DFT results

r2SCAN+D3(BJ) predicts that PdS2Cl2 (C2/m, monoclinic) has a volume per atom of 20.7 Å³/atom.
Measurements on NbAu2 (P6/mmm) find a volume of 16.89 Å³/atom (diffraction). r²SCAN gives NbAu2 (P6/mmm, hexagonal) a volume per atom of 17.2 Å³/atom.
r²SCAN gives Ag2ZnGeS3Te (Cm, monoclinic) a volume per atom of 23.4 Å³/atom.
MACE-MPA-0 (machine-learned potential) predicts that RbKLiBi (P21/m) has a volume per atom of 39.1 Å³/atom.
HISS gives Pd2In3 (P-3m1) (-2% uniaxial strain along [11-20]) a volume per atom of 19.6 Å³/atom.
DFT-LDA gives SnTeSe (Pmn2_1, orthorhombic) a volume per atom of 29.2 Å³/atom.
SCAN predicts that ordered RbGaSi0.5Ge0.5 (P-6m2, hexagonal) (biaxially strained by +2% in the (0001) plane) has a volume per atom of 30.5 Å³/atom.
MACE-MPA-0 (machine-learned potential) predicts that LaPbO2Br (I4mm, tetragonal) has a volume per atom of 22.6 Å³/atom.
rVV10 gives NbBSe (R-3m, rhombohedral) a volume per atom of 15.5 Å³/atom.
r²SCAN gives B2NP (Pmn21) (-2.25% uniaxial strain along [010]) a volume per atom of 8.5 Å³/atom.
HSE gives InCu2Sn4 (R-3m, rhombohedral) (biaxially strained by +2% in the (11-20) plane) a volume per atom of 23.6 Å³/atom.
GGA-PBEsol gives Ta4ZrVN6 (P-6) a volume per atom of 11.1 Å³/atom.
r²SCAN predicts that Ti3NbPd2 (P4/mmm) has a volume per atom of 16.2 Å³/atom.
PET-OMat-S (machine-learned potential) predicts that Rb2Zn2PAs (P-6m2) has a volume per atom of 28.3 Å³/atom.
r2SCAN+D3(BJ)-ATM gives In7P2As5 (R3m, rhombohedral) a volume per atom of 27.4 Å³/atom.
PET-MAD-S 1.6 (machine-learned potential) gives Y2AuCu (P4/mmm, tetragonal) a volume per atom of 22.1 Å³/atom.
r²SCAN predicts that ordered In0.5Ga0.25Al0.25Sb (I-42m, tetragonal) has a volume per atom of 32.1 Å³/atom.
PET-MAD-S 1.6 (machine-learned potential) gives NbVW (P-3m1, trigonal) a volume per atom of 16.0 Å³/atom.
Experiment gives MoN (P63mc) a volume of 10.01 Å³/atom (diffraction). DFT-LDA predicts that WC-type MoN has a volume per atom of 9.7 Å³/atom.
GGA-PBEsol gives Co5Al (Cmmm, orthorhombic) a volume per atom of 10.7 Å³/atom.
r2SCAN+rVV10 gives H2HgNCl (Pmma, orthorhombic) (under uniaxial strain of -1% in the [010] direction) a volume per atom of 15.0 Å³/atom.
PET-OMat-S (machine-learned potential) predicts that Ga3B4Sb7 (R3m, rhombohedral) has a volume per atom of 22.9 Å³/atom.
r²SCAN predicts that Pb2AuI7 (P-1, triclinic) has a volume per atom of 41.0 Å³/atom.
Measurements on unstrained Mg3Sb2 (P-3m1) find a volume of 26.18 Å³/atom (diffraction). DFT-LDA gives Mg3Sb2 (P-3m1) (+0.5% uniaxial strain along [0001]) a volume per atom of 25.4 Å³/atom.
PET-OMAD-S (machine-learned potential) gives ordered Sc0.5In0.5N (Pmn2_1, orthorhombic) a volume per atom of 14.8 Å³/atom.
SOGGA gives LiAuC2 (P-6m2) a volume per atom of 15.6 Å³/atom.
SG4 predicts that RbIBr2 (R-3m) has a volume per atom of 37.8 Å³/atom.
PET-OMat-S (machine-learned potential) gives LiRhSe2 (P-3m1, trigonal) a volume per atom of 18.3 Å³/atom.
PET-OMAD-S (machine-learned potential) predicts that AlHfIr2 (Fm-3m, cubic) has a volume per atom of 15.4 Å³/atom.
PET-OMat-S (machine-learned potential) gives PbGeSi (C2/m, monoclinic) a volume per atom of 27.9 Å³/atom.
HSE gives Sc2HfTe4 (Cmmm, orthorhombic) a volume per atom of 27.6 Å³/atom.
SevenNet-l3i5 (machine-learned potential) gives TaW2Nb (C2/m) a volume per atom of 17.1 Å³/atom.